Calculated properties

titanium ruthenium oxide TiRuO3 (R3c)
functional: MACE-MPA-0 (machine-learned potential)
average volume per atom: 10.4 Å³ per atom

FeSe (P4/nmm)
functional: LDA
remark: doubtful
average volume per atom: 17.4 Å³ per atom
experiment: volume 19.66 Å³/atom (295 K, diffraction)